First-principles data

(121) In₄Pd₄Sr₃ surface [Immm, No. 71] / r²SCAN (remark: on (121), S next to Sr, H to Pd) / final-state energy for H₂S dissociation onto adjacent sites (r2SCAN) -1.47 eV
La3ScO6 [Ia-3], no spin / r²SCAN / volumetric mass density 5.57 g/cm3 / cohesive energy 6.93 eV/atom
(121) HfBi₈Lu₇O₃₂ surface [I4, No. 79] / r²SCAN / surface energy σ 1.19 J/m²
ZnMgSi₂P₄ [I4̄, No. 82] / r²SCAN / volumetric mass density 2.82 g/cm3 / E_compound − E_competing phases 16 meV atom⁻¹ / cohesive energy 3.71 eV/atom
MgSb₂O₆ (magnesium antimonate) [Pbcn, No. 60] / HSE / computed band-gap energy 2.51 eV; vs lab value: MgSb2O6 (P42/mnm): optical gap 4.05 eV (the middle of three measurements from 3.86 to 4.3 eV, at an unstated temperature)
Al₂Zn₅S₈ [I4̄m2, No. 119] / r2SCAN+rVV10 / G-modulus 34 GPa / modulus of elasticity 88 GPa
TlCo₂Th₂ [Cmmm, No. 65] / r2SCAN+rVV10 / volumetric mass density 12.26 g/cm3 / E_compound − E_competing phases -12 meV atom⁻¹ / cohesive energy 5.21 eV/atom / Fermi-level density of states 0.66 per eV per atom
C₄H₁₀N₂S [P2₁/c, No. 14] / HSE / computed smallest valence-to-conduction band separation at the same k-point 5.07 eV
Cu₂SiS₃ [Cmc2₁, No. 36] / r2SCAN+rVV10 / formation energy from the elements -0.55 eV/atom
Ca₃SiO₅ (tricalcium silicate) [P6₃mc, No. 186] / r²SCAN / clamped-ion permittivity ε∞ computed with the r2SCAN functional 3.01
GaTmS₃ [P2₁/m, No. 11] / HSE06+D3 (remark: 4f moments left out) / total magnetic moment per atom 0.00 μB per atom
(114) Pt₂Ge surface [I4/mmm, No. 139] / r²SCAN / surface energy σ 1.28 J/m²
Ga₂Te₅ (digallium pentatelluride) [C2/m, No. 12] / r²SCAN / volumetric mass density 5.25 g/cm3 / E_compound − E_competing phases -7 meV atom⁻¹ / cohesive energy 2.72 eV/atom; vs lab value: Ga2Te5 (tetragonal, I4/m): density 5.85 g/cm³
AgCd2GaSe2S2 [Cm] / HSE / computed smallest valence-to-conduction band separation at the same k-point 0.98 eV / computed electronic band gap Eg with SOC included 0.96 eV
MgCd2ZnSe4 [I-4] / r2SCAN+rVV10 / relative area of the {001} form in the equilibrium morphology 0.0 %
Nb₈SrO₁₄ [Pbam, No. 55] / HSE06 with spin-orbit coupling / computed band-gap energy 0.92 eV